Calculated properties

Sr7CaNi4 (space group P1) / r2SCAN / average volume per atom: 36 Å³/atom
HgHI (space group P1), sheet, 1 layer / LDA / E_f: -0.3 eV atom⁻¹
monoclinic C6NbZr5 (space group #12) / PBEsol / bulk modulus B: 251 GPa
Zr3Ti2Zn, (110) film, about 9 Å thick / PBEsol / DOS within ~0.2 eV of EF: 1.470 states/eV per atom
trigonal N2TeZr2 (space group #164), Nb_{Zr} defect, sublattice concentration 1/12 / BEEF-vdW / DOS within ~0.4 eV of EF: 0.166 states/eV per atom
monoclinic RuSe2 (space group #12), Ta_{Ru} defect, sublattice concentration 1/12 / HSE06+D3(BJ) / computed maximum bandgap in the neighbourhood of the Fermi energy: 0.433 eV / computed energy gap between occupied and unoccupied states: 0.000 eV; vs expt.: undoped RuSe2 (Pa-3): band gap = 0.76 eV (single crystal, optical absorption)
LiScZrCoCu2Al3 (space group Pm) / PET-OMat-S (machine-learned potential) / bulk modulus B: 93 GPa
orthorhombic FeScZr2 (space group #62), (110) facet, film 7.7 angstroms in thickness / r2SCAN / WF: 3.1 eV
tetragonal Si4TaW (space group #123), (110) facet, film 4.6 angstroms in thickness / HSE06 / DOS within ~0.2 eV of EF: 0.473 states/eV per atom
orthorhombic Cu2PdSe4 (space group #74), Se_{Pd}^{0} defect, 28-site supercell / HLE17 / DOS within ~0.4 eV of EF: 0.678 states/eV per atom
AlP3, (10-11)-oriented slab, approximately 10 Å thick, with In on the outermost Al sites / PBEsol / electron affinity: 3.9 eV
In8Se, (100)-oriented slab, approximately 11 Å thick, with Al on the outermost In sites / HSE06 / computed VBM–CBM gap: 0.0 eV